Computed values

Calculations on ZnTh3P2N8 (space group #147) with r²SCAN yield a volume of 12.4 Å³ per atom.
With r2SCAN+rVV10, we obtain for LiTl2CoCl6 (space group #225) a volume of 22.1 Å³ per atom.
Calculations on TlMoCl6 (space group #146) with r2SCAN+U+rVV10 yield a volume of 26.2 Å³ per atom.
With r2SCAN+rVV10, we obtain for Cs4CoTe2I2 (space group #71) a volume of 44.7 Å³ per atom.
Calculations on NiVO(PO4) (space group #12) with r2SCAN+U yield a volume of 10.9 Å³ per atom.
With r2SCAN+rVV10, we obtain for Na2LiAs (space group #63) a volume of 22.3 Å³ per atom.
With PBE, we obtain for MgBeF4 (space group #63) a volume of 11.2 Å³ per atom.
Calculations on CsAl2F7 (space group #166) with PBE yield a volume of 35.0 Å³ per atom.
Calculations on ordered Mg0.25Cd0.75Te (space group #160) with r2SCAN+D3 yield a volume of 34.3 Å³ per atom.
With r²SCAN, we obtain for Pb3NbS6 (space group P-31c) a volume of 26.4 Å³ per atom.
Calculations on NaLaTiO4 (space group #129) with r²SCAN yield a volume of 13.2 Å³ per atom.
Calculations on HgWO4 (space group Pnc2) with r2SCANh yield a volume of 12.8 Å³ per atom. When HgWO4 (C2/c) is measured, the volume is 13.47 Å³/atom (295 K, diffraction).
Calculations on LaTeF (space group #129) with r2SCAN+rVV10 yield a volume of 23.3 Å³ per atom.
With r²SCAN, we obtain for LaLuAl2O6 (space group Cm) (no spin) a volume of 10.5 Å³ per atom.
Calculations on KLiMoO4 (space group #198) with r²SCAN yield a volume of 17.4 Å³ per atom.
Calculations on CePt3Al2 (space group #191) with PBE yield a volume of 18.2 Å³ per atom. Experimentally, it has a volume of 17.75 Å³/atom (diffraction).